Calculated properties

Within LDA+SOC, Na2MgSiS4 (space group I-42m) is found to have a wavenumber of the lowest-lying optical phonon at the Brillouin zone centre (negative if imaginary) of 86.61 cm^-1. Within SevenNet-0 (machine-learned potential), MgHfIr2 (space group Fm-3m) is found to have a wavenumber of the lowest-lying optical phonon at the Brillouin zone centre (negative if imaginary) of 60.95 cm^-1. Within r2SCAN+rVV10, NiAgTe (space group P4/nmm) is found to have a computed E_g of 0.00 eV. Within r2SCAN, IrRh2Zn (space group I-4m2) is found to have a resistivity ρ at 300 K of 12.4 μΩ-cm. GdTeF (space group P4/nmm) was studied in r2SCAN, where its bulk modulus equals 73 GPa. Within HSE06, Ag2Al2STeSe2 (space group C2) (-1% biaxial strain in the (001) plane) is found to have a computed E_g of 2.37 eV. Within MS-B86bl, InLa2Zn3Al4 (space group P-4m2) is found to have a volume per atom of 20.8 A^3/atom. Pt3In (space group P63/mmc) was studied in r2SCAN+rVV10, where its volume per atom equals 16.1 A^3/atom. Experimentally, Pt3In (Pm-3m) has a volume of 15.86 Å³/atom (diffraction). YVSe4 (space group I41/amd) was studied in LDA, where its volume per atom equals 26.0 A^3/atom. fluorite-type PtAl2 (-1.2% uniaxial strain along [001]) was studied in r2SCAN, where its DOS within ~0.2 eV of E_F equals 0.377 states/eV per atom, its ⟨v_F⟩ equals 10.36 10⁵ m/s, its E_strain equals 0.810 meV atom⁻¹ and its applied uniaxial stress (σ > 0 for tension) equals -1.231 GPa. Within r2SCAN, Cd3Zn2SeSTe3 (space group Cm) is found to have a formation energy per atom of -0.63 eV/atom. Within HSE06, MgHg3SeTe3 (space group R3m) (+1.6% biaxial strain in the (0001) plane) is found to have a computed E_g of 0.25 eV. SrSn4Se2S3 (space group Immm) (on the lattice of SrPb4Se2S3) was studied in HSE06, where its computed minimum vertical band gap equals 0.747 eV. Within PBEsol, Mo2BGa (space group P63/mmc) is found to have a volume per atom of 13.3 A^3/atom. Within MACE-MPA-0 (machine-learned potential), BaSr3Au2O4I2 (space group Cm) is found to have a transverse acoustic velocity v_T in polycrystalline form of 1.505 km s⁻¹ and an elastic-constant Debye temperature T_D of 168.8 K. CsCl3 (space group R-3m) was studied in PBEsol, where its elastic constant C11 equals 10.30 GPa, its elastic constant C12 equals 8.34 GPa, its elastic constant C13 equals 6.50 GPa, its elastic constant C33 equals 9.85 GPa and its elastic constant C44 equals -0.49 GPa. In3As2N (space group I-4m2) was studied in PBEsol, where its elastic constant C44 equals 33.76 GPa, its Hill-averaged Poisson ratio equals 0.332, its Vickers hardness H_V from an empirical formula equals 4.119 GPa, its isotropic aggregate V_P equals 4.235 km s⁻¹, its transverse acoustic velocity v_T in polycrystalline form equals 2.124 km s⁻¹ and its elastic-constant Debye temperature T_D equals 248.4 K. Within LDA, LuNbO4 (space group Cmc21) is found to have a formation energy per atom of -3.32 eV/atom. Zn2CuAl3 (space group P-3m1) was studied in HSE06, where its computed E_g equals 0.00 eV. Within GLLB-SC, Sr4PbS5 (space group I4/m) is found to have a computed minimum vertical band gap of 3.950 eV. Within r2SCAN, Zr8CoNi3 (space group P422) is found to have a D_calc of 7.308 g/cm3, an average nearest-neighbor distance of 2.700 Å, a lattice parameter along the a axis of 6.427 Å, a unit-cell edge length c of 5.307 Å, a mean separation ⟨d⟩ between cobalt and its 10 closest neighbors of 2.709 Å and a mean separation ⟨d⟩ between nickel and its 10 closest neighbors of 2.728 Å. Within HSE06, kesterite Cu2ZnSnSe4 (space group I-4) (-0.5% biaxial strain in the (100) plane) is found to have a computed minimum vertical band gap of 0.903 eV, an E_strain of 0.307 meV atom⁻¹ and a ⟨σ_∥⟩ (tension positive) of -0.361 GPa. Measurements on unstrained Cu2ZnSnSe4 (I-4) find a band gap of 1.0 eV. TaTiWMo (space group F-43m) was studied in r2SCAN, where its DOS within ~0.2 eV of E_F equals 1.171 states/eV per atom, its ⟨v_F⟩ equals 5.280 10⁵ m/s, its free-carrier plasma energy averaged over all directions equals 8.004 eV and its orientationally averaged ρλ figure of merit equals 4.843 10⁻¹⁶ Ω m². Within r2SCAN, BaRh2GeAs (space group I4mm) is found to have a wavenumber of the lowest-lying optical phonon at the Brillouin zone centre (negative if imaginary) of 79.03 cm^-1.